hexagonal LiIO3: theory against experiment

Young's modulus: calculated: r2SCAN+U 59 GPa; PBEsol 66.16 GPa; PET-OMAD-S (machine-learned potential) 72.01 GPa; r2SCAN 59 GPa | measured: 55 GPa
C12: calculated: r2SCAN 34.2 GPa; PBEsol 34.72 GPa; PET-OMAD-S (machine-learned potential) 38.14 GPa | measured: 31.9 GPa (α, single crystal, constant electric field)
Formation energy: calculated: HSE06 -0.874 eV/atom; PBEsol -1.084 eV/atom; revPBE -0.79 eV/atom; HSE06+D3 -0.956 eV/atom; LDA -1.225 eV/atom; r2SCAN+U -1.088 eV/atom; r2SCAN -0.999 eV/atom; r2SCAN+rVV10, corrected for spin-orbit coupling -1.039 eV/atom; B3LYP -0.908 eV/atom; PBE -0.925 eV/atom; RPBE -0.787 eV/atom; PBE0 -0.88 eV/atom; HSE06, corrected for spin-orbit coupling -0.861 eV/atom; r2SCAN+D3 -1.04 eV/atom | measured: -120.31 kcal/mol, or -1.0434 eV/atom (formation enthalpy, 298 K)
Transverse speed of sound: calculated: r2SCAN 2.3 km/s; PET-OMAD-S (machine-learned potential) 2.515 km/s; PBEsol 2.4 km/s | measured: 2.24 km/s (hexagonal, 298 K, Hill average of measured adiabatic single-crystal elastic constants)
Bulk modulus: calculated: PET-OMAD-S (machine-learned potential) 38.71 GPa; r2SCAN+U 36 GPa; PBEsol 39.25 GPa; r2SCAN 36 GPa | measured: 39.2 GPa (powder); 33.5 GPa; 33.53 GPa (hexagonal, 293 K, adiabatic, Hill average from single-crystal elastic constants, ultrasonic pulse)
Longitudinal speed of sound: calculated: PBEsol 4.002 km/s; PET-OMAD-S (machine-learned potential) 4.065 km/s; r2SCAN 3.88 km/s | measured: 3.864 km/s (hexagonal, 298 K, Hill average of measured adiabatic single-crystal elastic constants); 3.735 km/s (hexagonal, 293 K, Hill average from single-crystal elastic constants, ultrasonic pulse)